DFT results

| Compound | Space group | Case | Theory | Remark | Result | experimental value |
|---|---|---|---|---|---|---|
| Ba3Zr2S7 | I4/mmm | - | PBE | - | CBM effective mass 0.26 m₀ | - |
| Y2GeSiO7 | Cm | - | PBEsol | - | hole conductivity effective mass (directional harmonic mean) 2.857 m₀ | - |
| NdMnAl9 | P63/mmc | - | PBE | 4f levels left out | computed k-mesh bandgap (can be wider than the actual bandgap, values under 0.1 eV given as 0) 0.00 eV | - |
| ilmenite-type nickel titanate | - | - | PET-OMat-S (machine-learned potential) | - | mean atomic volume 10.4 Å³ per atom | volume = 10.08 Å³/atom (diffraction) |
| Fe4Co3Pd | Im-3m | +3% [111] uniaxial strain, lateral dimensions fixed | EAM (force field) | - | strain energy 10.11 meV per atom; uniaxial stress (tension positive) 8.625 GPa | - |
| tantalum disulfide | - | two-dimensional (2D) nanosheet | r2SCAN | - | work function 5.11 eV | - |
| hafnium silicate | C2 | - | LDA | - | CBM effective mass 0.66 m₀ | - |
| wurtzite gallium phosphide | P63mc | - | rVV10 | - | computed band gap 1.24 eV | GaP (wurtzite, P63mc): band gap = 2.13 eV (nanostructure, 4 K) |
| Hf3V2N5 | Immm | - | r2SCAN | - | mean atomic volume 10.8 Å³ per atom | - |
| MoIr9 | P-6m2 | - | r2SCAN | - | mean atomic volume 14.4 Å³ per atom | - |
| LaInO3 | P3m1 | - | SevenNet-0 (machine-learned potential) | - | mean atomic volume 15.2 Å³ per atom | LaInO3 (Pnma): volume = 13.97 Å³/atom (295 K, diffraction) |
| HfSiC2 | R3m | - | PET-MAD-S 1.6 (machine-learned potential) | - | mean atomic volume 13.1 Å³ per atom | - |
| InAl2P2Sb | P3m1 | using the InAl2P2As cell parameters | PBEsol | - | wavenumber of the lowest-lying optical phonon at the Brillouin zone centre (negative if imaginary) 32.83 cm⁻¹ | - |
| Co | Fm-3m | - | optB86b-vdW | - | DOS within ~0.2 eV of E_F 1.175 states/eV per atom; mean Fermi speed 3.645 10⁵ m/s; DOS spin polarization near E_F -74.45 %; Hill-averaged shear modulus G_H 110.5 GPa; VRH-averaged elastic modulus E 286.3 GPa; c11 320.1 GPa | Young's modulus = 199.7 GPa (β (fcc), 298 K), C11 = 225 GPa (298 K); Co (P63/mmc): shear modulus = 76.3 GPa |
| alpha-CsCl | Pm-3m | +1.5% biaxial strain in the (110) plane | LDA | - | static ε_r 7.7 | unstrained CsCl (Pm-3m): static permittivity = 7.2 |
| Hf3Si3N8 | R3 | - | PBE0@PBE | - | computed band gap 4.77 eV | - |
| ZrVCSn | Pmm2 | - | PBE | - | mean atomic volume 19.0 Å³ per atom | - |
| TaNb5P6 | Imm2 | +2.4% equibiaxial strain in (010), other strain components zero | r2SCAN | - | DOS within ~0.4 eV of E_F 0.238 states/eV per atom | - |
| K2Ag2SeTe | P4mm | - | mBJ | - | hole conductivity effective mass (directional harmonic mean) 0.689 m₀ | - |
| GeTiO3 | Amm2 | - | PBE | - | E_form -2.17 eV/atom | - |
| KLaRu2O6 | P4/mmm | +3.6% shear strain between [110] and [001] | PBEsol | - | average distance from each atom to its closest neighbor 2.087 Å; shortest O nearest-neighbour distance 1.861 Å; distance from oxygen to the furthest atom in its first coordination sphere 1.998 Å | - |
| AlIn3P4 | Cm | - | r2SCAN | - | mean atomic volume 24.3 Å³ per atom | - |
| HfPtVTe6 | P3m1 | - | PBE+D3(BJ) | - | E_form -0.48 eV/atom | - |
| tantalum nickel sulfide | Cmcm | - | PET-OMAD-S+D3(BJ) (machine-learned potential) | - | mean atomic volume 17.6 Å³ per atom | - |
| Ge3Si3N8 | Imm2 | +3% biaxial strain in the (001) plane, other dimensions held | LDA | - | static ε_r 15.6 | - |
| alpha-quartz SiO2 | P3221 | - | LDA | doubtful: the cell is unstable against strain in DFT | Hill-averaged shear modulus G_H 33.52 GPa; VRH-averaged elastic modulus E 82.05 GPa; c11 73.40 GPa; c12 31.14 GPa; c13 27.14 GPa; c33 143.9 GPa | shear modulus = 45.6 GPa (quartz, isotropic polycrystalline average), Young's modulus = 76 GPa (quartz, single crystal, whisker, along whisker axis), C11 = 86.05 GPa (alpha quartz, single crystal), C12 = 7.04 GPa (quartz, trigonal, single crystal, 298 K), C13 = 11.91 GPa (alpha quartz, single crystal), C33 = 107.2 GPa (alpha quartz, single crystal) |
| SrCd2O3 | Cmmm | - | PBEsol | - | density ρ 6.211 g/cm^3; average distance from each atom to its closest neighbor 2.235 Å; unit cell dimension a 4.482 Å; unit-cell parameter b 12.63 Å; c-axis length 3.404 Å; mean Cd-site bond distance (CN = 4) 2.204 Å | - |
| TlGaSSe | - | two-dimensional (2D) nanosheet | PET-MAD-S 1.6 (machine-learned potential) | - | average two-dimensional elastic modulus E_2D 49.73 N/m | - |
| Rb2AgFe3F12 | C2/m | - | r2SCAN | - | maximum atom-resolved spin moment 4.270 μ_B | - |
| AlBN2 | R3m | -0.5% axial strain in the [0001] direction | HSE06@PBE | - | computed minimum vertical band gap 5.392 eV | - |
| Zr2Rh | I4/mcm | -1.5% biaxial strain in the (001) plane | PBEsol | - | mean atomic volume 18.9 Å³ per atom | - |
| RbTlSnF6 | P3m1 | - | PBE | - | c33 24.96 GPa; c44 4.14 GPa; Poisson's ratio (Voigt–Reuss–Hill average) 0.356; longitudinal wave velocity of the polycrystalline aggregate 2.271 km/s; polycrystalline shear wave velocity 1.075 km/s; Debye temperature from elastic wave velocities 136.4 K | - |